Computed values

r²SCAN gives ordered Mg₀.₅Zn₀.₅WO₃ (R3, rhombohedral) a DOS within ~0.2 eV of EF of 0.518 states/eV per atom.

PBEsol gives Na₂O (Pn3̄m, cubic) an elastic stiffness c11 of 27.26 GPa, an elastic stiffness c12 of 32.24 GPa and an elastic stiffness c44 of 14.13 GPa.

PBE+D3(BJ) predicts that ordered W₀.₅Mo₀.₅S₀.₇₅Se₁.₂₅ (P3m1, trigonal) has a heat of formation of -0.7 eV/atom.

In experiments on Sr2FeWO6 (P21/c), the ordered moment is 3.86 μB (for Fe, 10 K, neutron powder diffraction). PBEsol gives Sr2FeWO6 (Fm-3m) a DOS within ~0.2 eV of EF of 0.197 states/eV per atom, a spin polarization near the Fermi level of -99.99 % and a highest spin magnetic moment among all atomic sites of 3.662 Bohr magnetons.

GW (G0W0@PBE) predicts that BeZnO₂ (P3m1, trigonal) (-0.75% isotropic strain within the (0001) plane) has a theoretical minimum direct band gap of 4.017 eV.

PBE0 predicts that YSi₂NbO₈ (I4̄, tetragonal) (-3.6% isotropic strain within the (001) plane) has a theoretical energy band gap of 5.3 eV.

LDA gives an atomically thin sheet of ordered GaTe₀.₅Se₀.₅ a hole conductivity effective mass (directional harmonic mean) of 0.178 m₀ and an average in-plane Young's modulus Y2D of 67.25 N/m.

Experiment gives AgZn (Pm-3m) a volume of 15.72 Å³/atom (diffraction). LDA gives AgZn (P4/mmm, tetragonal) an average volume per atom of 15 A^3/atom.

PET-OMAD-S+D3(BJ) (machine-learned potential) predicts that Se2S (C2) (-3% biaxial strain in the (001) plane) (remark: doubtful: it relaxed to a cell whose proportions differ from the given one's by over 8%) has an average volume per atom of 21 A^3/atom.

r²SCAN gives MnNiCl₄ (Cmmm, orthorhombic) a highest spin magnetic moment among all atomic sites of 4.459 Bohr magnetons.

r²SCAN predicts that a sheet of MnBr2 has a highest spin magnetic moment among all atomic sites of 4.525 Bohr magnetons.

Experimentally, unstrained GaAs (F-43m) has a Poisson's ratio of 0.24, a longitudinal speed of sound of 5.24 km/s and a transverse speed of sound of 3.35 km/s (single crystal, 300 K, piezoelectrically active shear mode). Experimentally, unstrained GaAs (zinc blende, F-43m) has a Debye temperature of 360 K (calorimetric). GFN1-xTB (tight binding) gives GaAs (P6₃mc, hexagonal) (at the lattice parameters of InAs) an elastic stiffness c44 of 20.71 GPa, a νH of 0.155, an isotropic aggregate VP of 3.628 km s⁻¹, a speed of sound (shear waves, polycrystal) of 2.317 km s⁻¹ and a Debye temperature from elastic wave velocities of 249.4 K.

PBEsol predicts that TiNbN₂ (P4/mmm, tetragonal) has a heat of formation of -1.6 eV/atom.

PET-OMat-S (machine-learned potential) predicts that Pb₄ZnSe₅ (I4/mmm, tetragonal) has a heat of formation of -0.5 eV/atom.

PBEsol predicts that Co₃Fe (Pm3̄m, cubic) has an incompressibility of 227 GPa.

PBE+U gives CaNiSi₂O₆ (C2/c, monoclinic) (+2% [001] uniaxial strain, lateral dimensions fixed) a highest spin magnetic moment among all atomic sites of 1.766 Bohr magnetons.